DFT-r2SCAN predicts that Al2HfO5 (space group Cmcm) has an E$_f$ of -3.49 eV/atom.
DFT-PBE gives orthorhombic RuPt$_2$NiAl$_4$ (space group Pmmm) an E$_f$ of -0.84 eV/atom.
SevenNet-0 (machine-learned potential) gives HfMn2 (space group P63/mmc) an E$_f$ of -0.27 eV/atom. When it is measured, the formation enthalpy is -61 kJ/mol (give or take 0.021, by direct synthesis calorimetry).
revPBE predicts that Hf1 O9 Sn1 Sr3 Zr1 (space group Amm2) (remark: doubtful: it includes the strain energy of another functional's geometry) has an E$_f$ of -2.74 eV/atom.
PET-MAD-S 1.6 (machine-learned potential) gives γ-CsPbBr$_3$ an E$_f$ of -1.62 eV/atom.
PET-MAD-S 1.6 (machine-learned potential) predicts that trigonal Sn$_2$PbS$_3$ (space group P$\bar{3}$m1) has an E$_f$ of -0.52 eV/atom.
DFT-PBE predicts that paraelectric LiNbO$_3$ has an E$_f$ of -2.56 eV/atom. Experimentally, LiNbO3 (rhombohedral, R3c) has a formation enthalpy of -1342 kJ/mol (powder, 298 K, oxide melt solution calorimetry with thermochemical cycle).
PW91 gives beta-Ga2O3 (space group C2/m) (remark: doubtful: it includes the strain energy of another functional's geometry) an E$_f$ of -1.82 eV/atom. In the lab, it shows a formation enthalpy of -1089.1 kJ/mol (monoclinic, 298 K).
DFT (LDA) gives hexagonal HCdOCl (space group P6$_3$mc) (remark: doubtful: it includes the strain energy of another functional's geometry) an E$_f$ of -1.30 eV/atom. As measured, HCdOCl (P63mc) has a formation enthalpy of -498 kJ/mol (powder, 298 K, observed value from the National Bureau of Standards thermochemical tables).
DFT-PBEsol predicts that orthorhombic LaLuZr$_2$O$_7$ (space group Imma) has an E$_f$ of -3.51 eV/atom.
DFT-PBEsol gives orthorhombic Fe$_5$Co$_2$ (space group Fmmm) (remark: doubtful: it includes the strain energy of another functional's geometry) an E$_f$ of 0.03 eV/atom.
SevenNet-0 (machine-learned potential) predicts that Ni3SnPbS2 (space group R-3m) has an E$_f$ of -0.36 eV/atom.
PET-OMat-S (machine-learned potential) predicts that monoclinic W$_2$Mo$_2$STe$_7$ (space group Pm) (remark: doubtful: it includes the strain energy of another functional's geometry) has an E$_f$ of -0.22 eV/atom.
SevenNet-0 (machine-learned potential) gives TiZrO4 (space group P21/c) an E$_f$ of -3.18 eV/atom. As measured, TiZrO4 (Pbcn) has a formation enthalpy of -3.4964 eV/atom (298 K).
r2SCAN+D3(BJ) predicts that BiSbSeTe2 (space group R3m) (remark: doubtful: it includes the strain energy of another functional's geometry) has an E$_f$ of -0.24 eV/atom.
DFT-PBE predicts that monoclinic Zr$_3$Ge$_3$N$_8$ (space group C2) has an E$_f$ of -0.63 eV/atom.
PET-MAD-S 1.6 (machine-learned potential) predicts that hexagonal AgAl (space group P$\bar{6}$m2) has an E$_f$ of -0.02 eV/atom.
PBE+D3(BJ) predicts that a freestanding sheet of monoclinic TaMoSe$_4$ (space group Cm) (1L) has an E$_f$ of -0.62 eV/atom.
r2SCAN+rVV10 predicts that VMoO5 (space group P4/n) (remark: doubtful: it includes the strain energy of another functional's geometry) has an E$_f$ of -2.34 eV/atom.
PET-OMat-S (machine-learned potential) predicts that cubic VNiSi (space group F$\bar{4}$3m) has an E$_f$ of -0.36 eV/atom.
DFT-PBEsol gives orthorhombic ZnIn$_2$Se$_4$ (space group Aem2) an E$_f$ of -0.55 eV/atom.
PW91 gives osbornite (TiN) (remark: doubtful: it includes the strain energy of another functional's geometry) an E$_f$ of -1.74 eV/atom. Measurements on TiN (Fm-3m) find a formation enthalpy of -1.743 eV/atom (cubic, 298 K).
PW91 predicts that orthorhombic WMoGeSi$_3$ (space group Amm2) (remark: doubtful: it includes the strain energy of another functional's geometry) has an E$_f$ of -0.26 eV/atom.
DFT-PBE predicts that TaNb4N5 (space group P-6m2) (remark: doubtful: it includes the strain energy of another functional's geometry) has an E$_f$ of -1.16 eV/atom.
DFT (LDA) predicts that monoclinic Al$_8$P$_3$As$_2$Sb$_3$ (space group Pm) (remark: doubtful: it includes the strain energy of another functional's geometry) has an E$_f$ of -0.34 eV/atom.
r2SCAN+D3(BJ) gives orthorhombic MoSeTe (space group Pnma) an E$_f$ of -0.51 eV/atom.
DFT-PBEsol gives trigonal Ge$_2$Al$_2$S$_5$ (space group P$\bar{3}$m1) (remark: doubtful: it includes the strain energy of another functional's geometry) an E$_f$ of -0.67 eV/atom.
rev-vdW-DF2 gives a freestanding sheet of rhombohedral GeBi$_2$SeTe$_3$ (space group R3m) (1L) an E$_f$ of 0.03 eV/atom.
DFT (LDA) predicts that orthorhombic ordered Sc$_{0.5}$Ga$_{0.5}$N (space group Pmmn) (remark: doubtful: it includes the strain energy of another functional's geometry) has an E$_f$ of -1.33 eV/atom.
DFT-PBE gives rhombohedral WRu (space group R$\bar{3}$m) (remark: doubtful: it includes the strain energy of another functional's geometry) an E$_f$ of 0.17 eV/atom.
r2SCAN+rVV10 gives a sheet of MoPtS3Se (space group Pm) (1 layer) (remark: doubtful: it includes the strain energy of another functional's geometry) an E$_f$ of -0.42 eV/atom.
DFT-PBE gives rhombohedral NaLiNb$_2$O$_6$ (space group R3) an E$_f$ of -2.52 eV/atom.